Simulation summary

compound  symmetry  case  method  remark  static k value  lab value
Cd2GeSe4  I-42m, #121  -  DFT-r2SCAN  -  9.6  -
Na2HOCl  P21/m, #11  -  DFT-PBEsol  -  7.2  -
Be2SSe  I-42d  at 4 GPa  DFT-PBEsol  -  7.4  -
Li2Au2TiS4  I-42m  -  DFT-PBEsol  -  9.9  -
Na2SnGeCl6  R3, #146  -1.5% uniaxial strain along [1-100]  DFT-r2SCAN  -  5.3  -
MgCdSnS3  P3m1, #156  -  DFT-PBEsol  doubtful  46.8  -
Au2In2S3Se  C2, #5  -  DFT-PBEsol  doubtful  15.2  -
AlSnO3  P-31m, #162  on the lattice of AlGeO3  DFT-PBEsol  -  21.7  -
InHI  Immm  -  DFT-PBEsol  -  21.0  -
Na2CdGeS4  I-42m, #121  -  DFT-r2SCAN  -  14.9  -
Cs6B2SO5  Pm, #6  -  DFT-r2SCAN  -  5.5  -
AgAlGeS4  I-4, #82  -  DFT-r2SCAN  -  8.1  -
BeZnS2  Pmc21, #26  -  DFT-PBEsol  -  8.2  -
Cs6OS2  P-3m1  -  DFT-r2SCAN  -  20.9  -
GeSe2O6  P21/c, #14  -0.5% biaxial strain in the (100) plane  DFT-PBEsol  -  8.5  -
scheelite-type barium tungsten oxide  -  +1% biaxial strain in the (001) plane  DFT-r2SCAN  -  8.8  unstrained BaWO4 (I41/a): static permittivity = 8.4 (powder, microwave permittivity measurement)
CaAlGa3O7  P1, #1  -  DFT-r2SCAN  -  9.5  -
LaBiO4  I41/a  -  DFT-r2SCAN  doubtful: two programs disagree under PBEsol  36.1  -
CsRbLi2Zn2S4  C2  -  DFT-r2SCAN  -  9.1  -
YN (yttrium(III) nitride)  P63/mmc, #194  -  DFT-PBEsol  doubtful  68.6  -
K2MgGeSe4  I-42m, #121  +3.6% biaxial strain in the (110) plane, other dimensions held  DFT-r2SCAN  -  8.7  -
MgCl2 (anhydrous magnesium chloride)  I-42d, #122  -  N12  doubtful: it relaxed to a cell whose proportions differ from the given one's by over 8%  3.1  -
NaAg2BiBr4Cl2  P1, #1  -  DFT-r2SCAN  -  11.6  -
ScAgSe2  C2/m, #12  -  DFT-PBEsol  doubtful  19.5  -